| Crystal | Symmetry | Case | Functional | Remark | Result | observed |
|---|---|---|---|---|---|---|
| W$_6$C$_5$ | C2/m | - | DFT-PBEsol | - | volume per atom 10.8 Å3/atom | - |
| AlWMo | Imm2 | under an applied pressure of 16 GPa | PET-OMat-S (machine-learned potential) | - | volume per atom 14.7 Å3/atom | - |
| thortveitite-type zinc pyrovanadate | - | -1.2% uniaxial strain parallel to [100] | rSCAN | doubtful | hole effective mass (harmonic mean over directions) 2.550 m0 | - |
| Al$_2$NP | P$\bar{6}$m2 | - | rev-vdW-DF2 | without LO-TO splitting | highest-frequency Γ mode without LO–TO splitting 735 cm⁻¹ | - |
| W$_2$SnS$_5$Se | - | atomically thin sheet | r²SCAN+rVV10 | doubtful | EA 5.37 eV | - |
| Ba2CaWS6 | I4/m | -2% biaxial strain in the (001) plane | PET-MAD-S 1.6 (machine-learned potential) | - | volume per atom 24.5 Å3/atom | - |
| Ba$_3$HfTi$_2$O$_9$ | Amm2 | - | DFT-r2SCAN | - | volume per atom 13.3 Å3/atom | - |
| TiVC$_2$ | P4/mmm | same cell size and shape as TiNbC$_2$ | DFT-PBE | - | basal-plane resistivity scaling figure of merit (ρ$_{0λ}$) 11.22 10⁻¹⁶ Ω m²; c-axis resistivity–mean free path product 8.646 10⁻¹⁶ Ω m² | - |
| Pt₂SSeTe₂ | Pm | biaxially strained by +2% in the (001) plane, cell otherwise fixed | optB88-vdW | - | density of states within about 0.2 eV of the Fermi energy 0.283 states/eV per atom; strain energy 7.240 meV per atom; mean biaxial stress (tension positive) 2.344 GPa | - |
| LaCu$_2$ | P6/mmm | - | PET-OMat-S (machine-learned potential) | - | softest optical mode frequency at q = 0 (negative if unstable) 116.9 cm⁻¹ | - |
| Sb$_8$Se$_6$Te$_5$S | - | atomically thin sheet, in-plane ε$_{xx}$ = ε$_{yy}$ = +2% | HSE06@PBE | - | calculated VBM–CBM gap 0.88 eV | - |
| KAu5 | P6/mmm | - | PET-OMat-S (machine-learned potential) | - | volume per atom 22.2 Å3/atom | volume 20.75 Å³/atom (diffraction) |
| Sr$_2$TiSnO$_6$ | P4/mmm | - | DFT-PBE | - | theoretical density 5.562 g/cm^3; mean NN distance 2.155 angstrom; length of lattice vector a 5.687 angstrom; cell length c 4.041 angstrom; mean Sr-site bond distance (CN = 12) 2.849 angstrom | - |
| Mg$_2$Mn$_3$AlSe$_8$ | R$\bar{3}$m | - | MACE-MPA-0 (machine-learned potential) | - | arithmetic mean of the Voigt and Reuss shear moduli 16.68 GPa; E$_{VRH}$ 45.71 GPa; elastic tensor component C$_{11}$ 90.98 GPa; elastic tensor component C$_{12}$ 46.47 GPa; elastic tensor component C$_{13}$ 38.70 GPa; elastic tensor component C$_{33}$ 98.27 GPa | - |
| HfVAlC | P-3m1 | P-3m1 order with 0% unlike pairs | vdW-DF-cx | - | calculated VBM–CBM gap 0.00 eV | - |
| Ac$_2$ZnHg | Fm$\bar{3}$m | - | PET-OMat-S (machine-learned potential) | - | softest optical mode frequency at q = 0 (negative if unstable) 58.59 cm⁻¹ | - |
| Al$_6$P$_5$As | Cm | - | HSE06@PBE | - | calculated E$_g$ (direct) 1.288 eV | - |
| NiZnSn$_2$ | P$\bar{3}$m1 | - | DFT (LDA) | - | bulk modulus B 105 GPa | - |
| MoSnSSe3 | - | sheet | DFT-HSE06 | doubtful: this k-mesh is coarse for a metal | workfunction 5.40 eV | - |
| Pb$_2$InNbO$_6$ (lead indium niobate) | Amm2 | - | SevenNet-0 (machine-learned potential) | - | softest optical mode frequency at q = 0 (negative if unstable) 48.39 cm⁻¹ | - |
| W$_3$NbSe$_2$Te$_6$ | Pm | - | DFT-r2SCAN | - | density of states within about 0.4 eV of the Fermi energy 0.295 states/eV per atom | - |
| MnFePtNi9 | Amm2 | +3% uniaxial strain along [100] | DFT-PBEsol | - | d$_{max}$ from Ni to its first coordination shell 2.561 angstrom | - |
| LaAlTa$_2$O$_8$ | C2 | (100) in-plane biaxial strain of +2%, no out-of-plane cell relaxation | DFT-PBE | doubtful | hole effective mass (harmonic mean over directions) 3.000 m0 | - |
| Au2ZnSnO4 | P-3m1 | - | MACE-MPA-0 (machine-learned potential) | - | volume per atom 14.6 Å3/atom | - |
| trigonal CdHgMn₂S₄ | P3m1 | lattice fixed to that of CdHgZn₂S₄ | DFT-PBEsol | doubtful | density of states within about 0.2 eV of the Fermi energy 0.177 states/eV per atom; spin polarisation in the vicinity of the Fermi level -40.66 % | - |
| PtNi$_3$Si$_4$ | Pm | +0.5% biaxial strain parallel to (001) | DFT-PBEsol | - | volume per atom 12.7 Å3/atom | - |
| InPS2Te2 | C2 | - | PBE+D3(BJ) | doubtful: the gap is so narrow that the bands may be inverted | electron band mass 0.36 m0 | - |
| Zn4S3Se | P3m1 | - | GLLB-SC | - | electron band mass 0.19 m0 | - |
| Zn$_2$In$_2$O$_5$ | - | atomically thin sheet | DFT-PBE | - | calculated VBM–CBM gap 1.48 eV | - |
| Sn$_3$SiO$_8$ | R$\bar{3}$ | - | DFT-PBEsol | - | volume per atom 10.1 Å3/atom | - |
| GaAlPAs | R3m | +1% biaxial strain parallel to (11$\bar{2}$0) | GFN1-xTB (tight binding) | - | strain energy 1.760 meV per atom; mean biaxial stress (tension positive) 1.235 GPa | - |
| Ni2GeSi | Pmc21 | +2.4% biaxial strain in the (001) plane, other dimensions held | MACE-MPA-0 (machine-learned potential) | - | strain energy 12.87 meV per atom; mean biaxial stress (tension positive) 6.237 GPa | - |